First-principles data

compound & space group & system & measured & theory & theoretical band gap [eV] \\
\hline
monoclinic O$_2$Zr & - & +3% biaxial strain in the (001) plane, other dimensions held & unstrained O2Zr (P21/c): band gap 5.5 eV & HSE06@PBE & 5.52 \\
SnWO5 & Cm & at 10 GPa & - & PBE0@PBE & 4.55 \\